DFT results

ordered W0.5Mo0.5Te2 (Pmmn), +1.5% uniaxial strain along [001], other dimensions held
functional: HSE06@PBE
calculated minimum direct energy gap: 1.304 eV

SrAl2HfO6 (strontium aluminum hafnium oxide) (P4/mmm)
functional: LDA
calculated minimum direct energy gap: 2.709 eV

YBi2O4Cl (P4/mmm), +2.25% uniaxial strain along [001], other dimensions held
functional: HSE06@PBE
calculated minimum direct energy gap: 2.944 eV

2H-ScCuO2
functional: HSE06+D3(BJ)-ATM
calculated minimum direct energy gap: 3.849 eV
experiment: ScCuO2 (3-layer polytype, R-3m): optical gap = 3.88 eV (powder, UV-vis absorption spectra)

InAl5As2Sb4 (P3m1), on the lattice of InGa5As2Sb4
functional: HSE06
calculated minimum direct energy gap: 1.073 eV

ordered In0.5Ga0.5N (P-4m2)
functional: GW (G₀W₀@PBE)
calculated minimum direct energy gap: 0.895 eV
experiment: In0.5Ga0.5N (alloy, wurtzite, P63mc): band gap = 1.75 eV (film, 295 K, optical absorption)

2H-stannic sulfide (P-3m1), +1.6% biaxial strain in the (0001) plane, other dimensions held
functional: GW (G₀W₀@LDA)
calculated minimum direct energy gap: 2.235 eV
experiment: unstrained SnS2 (CdI2 type, P-3m1): smallest direct gap = 2.88 eV (single crystal, forbidden direct transitions, optical absorption)

Mg2Si (Fm-3m)
functional: TPSS
calculated minimum direct energy gap: 2.009 eV
experiment: smallest direct gap = 2.1 eV (fluorite, Γ15 to Γ1 transition, from optical spectra)